TiCoCu4 (space group F-43m); DFT-PBEsol; average DOS within approximately ±0.2 eV of the Fermi level 0.898 states/eV per atom; spin polarisation in the vicinity of the Fermi level -27.97 %; largest local magnetic moment (spin contribution) 0.935 μ_B
HfTiAg (space group P4/nmm); DFT (r2SCAN); formation energy 0.0 eV atom⁻¹
MgZr3Ir2NiIn2 (space group Amm2); DFT (LDA); average DOS within approximately ±0.2 eV of the Fermi level 0.625 states/eV per atom
In2Al3AsP4 (space group R3m), +1.6% biaxial strain in the (0001) plane, other dimensions held; MACE-MPA-0 (machine-learned potential); E_strain 7.023 meV/atom; average in-plane stress (tensile positive) 2.905 GPa
Rb2CdGeSe4 (space group I-4); PET-MAD-S 1.6 (machine-learned potential); bulk elastic modulus 24 GPa
SiS2 (space group C2/m); B3LYP; calculated energy gap 2.3 eV
GaAlN2 (space group Cm), -2.4% biaxial strain in the (001) plane, other dimensions held; DFT (r2SCAN); nearest-neighbor distance averaged over all atoms 1.874 Å; minimum first-shell coordination distance d_min of Al 1.856 Å; d_max from Al to its first coordination shell 1.878 Å
P (space group P42/mnm); PBEsol+D3; cell volume per atom 15 Å3/atom; vs experimental value: P (Cmce): volume = 19.03 Å³/atom (293 K, diffraction)
Cu6Pb (space group R-3m); BEEF-vdW; average DOS within approximately ±0.2 eV of the Fermi level 0.325 states/eV per atom
Mg5HgSSe5 (space group R3); PET-MAD-S 1.6 (machine-learned potential) (remark: without LO-TO splitting); highest Γ-point phonon frequency 315 cm-1
MgB4 (space group Pnma); hybrid DFT (HSE06); cell volume per atom 9 Å3/atom; vs experimental value: volume = 9.04 Å³/atom (diffraction)
A15 V3Au (space group Pm-3n); DFT (r2SCAN); formation energy -0.1 eV atom⁻¹